{"formula": "ScZr3N", "sg": "Pm-3m", "xc": "HSE", "enthalpy of formation [eV/atom]": -0.76}
{"formula": "V3S2", "sg": "I4/mmm", "xc": "r²SCAN", "remark": "doubtful: it includes the strain energy of another functional's geometry", "enthalpy of formation [eV/atom]": -0.84}
{"formula": "WRuNi2", "sg": "I4/mmm", "xc": "GGA-PBEsol", "enthalpy of formation [eV/atom]": -0.03}
{"formula": "ordered Ti0.2Zr0.8", "sg": "I4/m", "xc": "r2SCAN+SOC", "enthalpy of formation [eV/atom]": 0.08}
{"formula": "Y3Sc2GaN6", "sg": "C2/m", "xc": "r2SCAN+SOC", "remark": "doubtful: it includes the strain energy of another functional's geometry", "enthalpy of formation [eV/atom]": -1.63}
{"formula": "CsPO3 (cesium metaphosphate)", "sg": "Immm", "xc": "r²SCAN", "enthalpy of formation [eV/atom]": -2.35, "experiment": "CsPO3 (P21/c): formation enthalpy -1241 kJ/mol (298.15 K, National Bureau of Standards evaluation)"}
{"formula": "LaScIn2O6", "sg": "R-3", "xc": "r²SCAN", "enthalpy of formation [eV/atom]": -2.73}
{"formula": "Sc2ZrRu3Si3", "sg": "Amm2", "xc": "PET-MAD-S 1.6 (machine-learned potential)", "enthalpy of formation [eV/atom]": -1.00}
{"formula": "NaBaIrH6", "sg": "F-43m", "xc": "PBEsol+D3(BJ)-ATM", "enthalpy of formation [eV/atom]": -0.58}
{"formula": "Cd3N2", "sg": "C2/m", "xc": "r2SCAN+D4", "enthalpy of formation [eV/atom]": 0.44, "experiment": "Cd3N2 (anti-Tl2O3 type, Ia-3): formation enthalpy 162 kJ/mol"}
{"formula": "ordered MgMo0.5W0.5Se4", "sg": "C2", "xc": "r2SCAN+rVV10", "enthalpy of formation [eV/atom]": -0.55}
{"formula": "Ti2AlC", "sg": "R-3m", "xc": "r²SCAN", "enthalpy of formation [eV/atom]": -0.78}
{"formula": "Ti5VAl2C4", "sg": "P-3m1", "xc": "HSE", "enthalpy of formation [eV/atom]": -0.89}
{"formula": "CdPb3Se2STe", "sg": "Cm", "xc": "rev-vdW-DF2", "enthalpy of formation [eV/atom]": -0.45}
{"formula": "HfTa3CN3", "sg": "Pm-3m", "xc": "r²SCAN", "enthalpy of formation [eV/atom]": -1.18}
{"formula": "Ni4AgSb", "sg": "C2/m", "xc": "HSE", "enthalpy of formation [eV/atom]": 0.08}